Simulation summary

orthorhombic AgCuAl intermetallic (Imm2), +1% uniaxial strain along [001]
functional: PBE
unit-cell edge length a: 3.148 Å
unit-cell edge length b: 3.148 Å
cell parameter along the c axis: 8.972 Å
density ρ: 7.413 g/cm³
mean distance to the closest neighbouring atom: 2.622 Å
distance from copper to the closest atom in its first coordination shell: 2.559 Å

cubic VFe intermetallic (Pm-3m)
functional: revPBE
N(E) within ~0.2 eV of E_F: 1.177 states/eV per atom
average Fermi velocity: 3.040 10⁵ m/s
spin polarisation of the electronic states near the Fermi level: 57.51 %
maximum site-projected spin moment: 1.371 Bohr magnetons
observed: ordered moment 0.91 μB (for Fe, ordered alloy, average Fe moment)

monoclinic BrCl2La (Pm), -3% uniaxial strain along [100]
functional: PBE0@PBE
calculated energy gap: 6.93 eV

α-quartz silicon dioxide (P3221), +2.4% biaxial strain in the (10-10) plane
functional: HSE06@PBE
calculated minimum direct band gap: 7.594 eV
observed: unstrained SiO2 (P42/mnm): optical gap 8.75 eV (single crystal, 290 K, optical absorption threshold)

trigonal Al3AsP2 (P3m1)
functional: PBE
C13: 38.81 GPa
C33: 154.2 GPa
C44: 39.33 GPa
polycrystalline Poisson's ratio ν (Hill average): 0.258
empirical Vickers hardness estimate: 6.730 GPa
aggregate compressional wave velocity V_P: 7.017 km/s

YSi2NbO8 (I-4)
functional: PBEsol
hole effective mass (harmonic mean over directions): 1.501 m_e

AgHF2 (R-3m)
functional: PET-MAD-S 1.6 (machine-learned potential)
formation energy per atom: -1.40 eV per atom

Mo3ReS8 (P-6m2)
functional: GFN1-xTB (tight binding)
remark: doubtful: it relaxed to a cell whose proportions differ from the given one's by over 8%
N(E) within ~0.4 eV of E_F: 0.198 states/eV per atom
Hill shear modulus: 18.80 GPa
VRH-averaged elastic modulus E: 50.49 GPa
C11: 134.6 GPa
C12: 60.76 GPa
C13: 11.86 GPa

trigonal CHfMoN (P3m1), -2.4% biaxial strain in the (0001) plane
functional: SCAN
N(E) within ~0.2 eV of E_F: 0.799 states/eV per atom
average Fermi velocity: 2.949 10⁵ m/s

cubic cesium sodium bismuth iodide (Cs2NaBiI6) (Fm-3m)
functional: PBE
calculated minimum direct band gap: 2.374 eV

rhombohedral MnZn3 intermetallic (R-3m)
functional: PBEsol
remark: not the ground state
net magnetization: 0.69 μ_B/atom

Ga5AlAs6 (Cm), +1% biaxial strain in the (001) plane
functional: PBE
E(ε) − E(0): 1.763 meV atom⁻¹
mean in-plane stress (negative in compression): 1.188 GPa

rhombohedral BiScO3 (bismuth scandium oxide) (R3m)
functional: MACE-MPA-0 (machine-learned potential)
average volume per atom: 15.3 Å³/atom
observed: BiScO3 (C2): volume 13.73 Å³/atom (diffraction)

cubic barium titanium oxide (Pm-3m)
functional: PBEsol
remark: doubtful
softest optical mode frequency at q = 0 (negative if unstable): -180.0 cm⁻¹

monoclinic BIn3N6Y2 (Cm)
functional: PBE
calculated minimum direct band gap: 0.492 eV

hexagonal TcN (technetium mononitride) (P63/mmc)
functional: PBE
C13: 327.4 GPa
C33: 583.8 GPa
C44: 186.8 GPa
polycrystalline Poisson's ratio ν (Hill average): 0.300
aggregate compressional wave velocity V_P: 7.671 km/s
aggregate shear-wave velocity V_S: 4.103 km/s

cubic bismuth lead oxide (Bi2Pb2O7) (Fd-3m)
functional: MACE-MPA-0 (machine-learned potential)
softest optical mode frequency at q = 0 (negative if unstable): -53.67 cm⁻¹

trigonal BiSb5Te6 (P3m1)
functional: PET-OMAD-S+D3(BJ) (machine-learned potential)
formation energy per atom: -0.12 eV per atom

triclinic Co5Li2O14Si4 (P-1)
functional: PBE+U
maximum site-projected spin moment: 2.740 Bohr magnetons

Hf3SSe5, two-dimensional (2D) nanosheet, +1.6% biaxial strain in its plane
functional: PBE
electron affinity χ: 4.91 eV

tetragonal AsCa2RbSe (I-4m2)
functional: r²SCAN+D3(BJ)
hole effective mass (harmonic mean over directions): 1.341 m_e

orthorhombic ordered Mg0.25Cd0.5Zn0.125Hg0.125Te (Imm2), +2% biaxial strain in the (001) plane
functional: PBE
maximum first-shell bond length around tellurium: 2.897 Å
out-of-plane strain ε_⊥ for the (001) orientation: -2.589 %

tetragonal zirconium molybdenum cobalt silicide (ZrMoCoSi2) (I-4m2), +1% biaxial strain in the (001) plane, other dimensions held
functional: PBEsol
N(E) within ~0.2 eV of E_F: 1.033 states/eV per atom
spin polarisation of the electronic states near the Fermi level: -25.72 %
maximum site-projected spin moment: 0.721 Bohr magnetons
E(ε) − E(0): 3.390 meV atom⁻¹
mean in-plane stress (negative in compression): 3.553 GPa

tetragonal Fe8Co7Pt intermetallic (P4/mmm)
functional: PBE
N(E) within ~0.4 eV of E_F: 0.764 states/eV per atom
spin polarisation of the electronic states near the Fermi level: -59.86 %
maximum site-projected spin moment: 2.885 Bohr magnetons